Crystal & Symmetry & System & observed & Theory & Remark & Result \\
\hline
LaBiTeO$_{6}$ & P2$_{1}$2$_{1}$2$_{1}$ & - & - & r2SCAN & - & formation enthalpy -2.0 eV per atom \\
lanthanum monophosphide (LaP) & P6$_{3}$/mmc & - & LaP (Fm-3m): cohesive energy = 1050 kJ/mol (heats of formation); LaP (cubic, Fm-3m): density = 5.18 g/cm³ (theoretical density) & r2SCAN & - & ρ 5.02 g/cm^3; E$_{compound}$ − E$_{competing}$ phases 29 meV/atom; cohesive energy (E$_{coh}$) 5.45 eV per atom \\
MoRuP$_{2}$ (10$\bar{1}$0) & P6$_{3}$/mmc & - & - & r2SCAN & - & surface energy γ 1.8 J/m^2 \\
gallium antimonate (GaSbO$_{4}$) & Cmmm & temperature: 300 & - & r2SCAN & - & largest principal value of the r2SCAN BTE lattice thermal conductivity tensor at 300 K 44.50 W m⁻¹ K⁻¹; isotropic average of the lattice thermal conductivity tensor at 300 K without isotopic disorder (phonon Boltzmann equation, r2SCAN meta-GGA) 33.40 W m⁻¹ K⁻¹; four-phonon contribution to the total scattering rate of heat-carrying phonons at 300 K (BTE, r2SCAN) 4.5 %; MFP below which phonons contribute 50% of κ$_{lat}$ at 300 K (r²SCAN, BTE) 59.4 nm; lattice thermal conductivity κ$_{a}$ at 300 K from r2SCAN BTE calculations 18.77 W m⁻¹ K⁻¹; lattice thermal conductivity along the b axis at 300 K (BTE, r2SCAN) 35.66 W m⁻¹ K⁻¹ \\
Ca$_{2}$Bi$_{2}$TiTa$_{2}$O$_{12}$ & Pc & - & - & r2SCAN with the gap of HSE06, with independent particles & - & extinction coefficient k of the film at 365 nm 0.00; film n at 365 nm 2.44 \\
V$_{2}$O$_{3}$F & Pmma & temperature: 300 & - & Boltzmann equation in the hybrid HSE06 & without scattering by spins & HSE06-BTE ⟨κ$_{l}$⟩ at 300 K 20.43 W m⁻¹ K⁻¹; HSE06 lattice thermal conductivity along the least conductive direction at 300 K 8.55 W m⁻¹ K⁻¹; lattice thermal conductivity anisotropy κ$_{max}$/κ$_{min}$ at 300 K (HSE06) 3.7 \\
TiCoBi & F$\bar{4}$3m & - & - & r2SCAN with the gap of HSE06, with independent particles & - & extinction coefficient k of the film at 365 nm 2.74; film n at 365 nm 3.25 \\
thorium oxide selenide (ThOSe) & P4/nmm & - & band gap = 1.65 eV (single crystal, single-crystal optical absorption) & r2SCAN+rVV10 & - & calculated electronic band gap 1.2 eV \\
zirconium(II) bromide (ZrBr$_{2}$) & R$\bar{3}$m & - & - & HSE06 & - & calculated electronic band gap 1.1 eV \\
Hg$_{3}$W$_{4}$Mo$_{2}$Se$_{12}$ & C2/m & temperature: 600, bands: hse06, carriers: electrons, doping: 19 & - & perturbation theory (r2SCAN) & - & high-frequency dielectric constant ε$_{∞}$ used in the AMSET calculation 13.7 \\
V$_{3}$Co$_{2}$SiO & Fd$\bar{3}$m & - & - & r2SCAN, harmonic & - & min ω$_{opt}$(Γ) (r2SCAN, < 0 if imaginary) 154 cm⁻¹; r2SCAN wavenumber of the highest optical mode at Γ excluding the non-analytical term 524 cm⁻¹; lowest cell-doubling phonon frequency (r2SCAN, negative if imaginary) 111 cm⁻¹; frequency of the most unstable phonon mode from r2SCAN (negative, or 0 if all modes are stable) 0 cm⁻¹; highest phonon frequency calculated with r2SCAN 524 cm⁻¹; centre of gravity of the r²SCAN vibrational density of states 292 cm⁻¹ \\
Mg$_{2}$Si$_{5}$O$_{12}$ & I222 & - & - & HSE06 & - & HSE06 Raman shift of the most intense line above 50 cm⁻¹ 290 cm⁻¹; HSE06 differential Raman cross section per unit volume of the most intense peak above 50 cm⁻¹ 6.2 10⁻⁹ per cm and steradian; sum of HSE06 scattering efficiencies of all Raman peaks above 50 cm⁻¹ excluding longitudinal optical phonons 31.2 10⁻⁹ per cm and steradian; area of the most intense Raman band as a percentage of the total spectral area (HSE06) 20 %; HSE06 maximum zone-center phonon frequency without the non-analytical term correction 1177 cm⁻¹ \\
divanadium trioxide (V$_{2}$O$_{3}$) & C2/c & - & V2O3 (rhombohedral, R-3c): formation enthalpy = -1219.6 kJ/mol (298 K) & r2SCAN+U & - & formation enthalpy -2.5 eV per atom \\
V2CH & P-3m1 & - & - & r2SCAN & - & formation enthalpy -0.5 eV per atom \\
LuRe$_{3}$B$_{2}$ & P6/mmm & - & - & r2SCAN & - & formation enthalpy -0.2 eV per atom \\
russellite bismuth tungsten oxide & - & - & - & HSE06 & - & calculated electronic band gap 3.4 eV \\
Ti3SiC2 & P63/mmc & - & volume = 11.89 Å³/atom (diffraction) & r2SCAN & - & volume 12 Å^3/atom \\
BaCaTiO$_{4}$ & P2$_{1}$/c & - & - & HSE06 & - & calculated electronic band gap 5.9 eV \\
WTeI & F$\bar{4}$3m & - & - & r2SCAN+rVV10 & - & shear elastic modulus 38 GPa; Young's modulus E 93 GPa \\
Bi$_{9}$Te & R3m & - & - & r2SCAN+rVV10 & - & ρ 9.59 g/cm^3; E$_{compound}$ − E$_{competing}$ phases 56 meV/atom; cohesive energy (E$_{coh}$) 2.53 eV per atom; DOS at the Fermi level 0.52 per eV per atom \\
Sc$_{4}$Hf$_{2}$Tc$_{3}$Al$_{3}$ (01$\bar{1}$2) & P$\bar{3}$m1 & - & - & r2SCAN & - & surface energy γ 1.9 J/m^2 \\
wurtzite-derived Zn$_{3}$WN$_{4}$ & - & - & - & r2SCAN & - & formation enthalpy -0.4 eV per atom \\
Ra$_{7}$BaPd$_{2}$Te$_{2}$ & P$\bar{3}$m1 & - & - & r2SCAN & - & ω$_{log}$ (r2SCAN) 4.8 meV; λ$_{ep}$⟨(ħω)²⟩ 4 meV² \\
Sr$_{2}$Cu$_{3}$Zn$_{8}$Al$_{6}$ & R$\bar{3}$m & - & - & PBEsol & - & formation enthalpy -0.2 eV per atom \\
RbGaTe2 & C2/m & - & - & r2SCAN+rVV10 & - & volume 37 Å^3/atom \\
InGaTeO6 & P312 & - & - & HSE06 & - & formation enthalpy -1.5 eV per atom \\
Pd$_{9}$In$_{7}$Se$_{4}$ & R$\bar{3}$m & spin-orbit: if heavy & - & phonons alone in r2SCAN, at 300 K & - & phonon-limited electrical resistivity at 300 K (r2SCAN, including any spin-orbit correction) 103.34 micro-ohm cm; conduction-electron mean free path at 300 K calculated with r2SCAN plus any correction for spin-orbit interaction 3.9 nm \\
Cu$_{3}$Sn & Pm$\bar{3}$m & - & Cu3Sn (Pmmn): shear modulus = 41.69 GPa (293 K, from Young's modulus and Poisson's ratio measured in compression); Cu3Sn (phase not stated): Young's modulus = 133 GPa (296 K) & r2SCAN+rVV10 & - & shear elastic modulus 48.9 GPa; Young's modulus E 131 GPa \\
BaTiTeO$_{6}$ & Pmc2$_{1}$ & - & - & HSE06 & - & calculated electronic band gap 3.1 eV \\
CuSbTe2 & R-3m & - & - & HSE06 & - & calculated electronic band gap 0.7 eV \\
CuTe$_{5}$ & P$\bar{3}$m1 & - & - & rev-vdW-DF2 & - & ρ 7.03 g/cm^3; E$_{compound}$ − E$_{competing}$ phases 43 meV/atom; DOS at the Fermi level 0.56 per eV per atom \\
Ag2AlO2 & P-3m1 & - & - & r2SCAN & - & ρ 7.44 g/cm^3; E$_{compound}$ − E$_{competing}$ phases 33 meV/atom; cohesive energy (E$_{coh}$) 4.72 eV per atom; DOS at the Fermi level 0.09 per eV per atom \\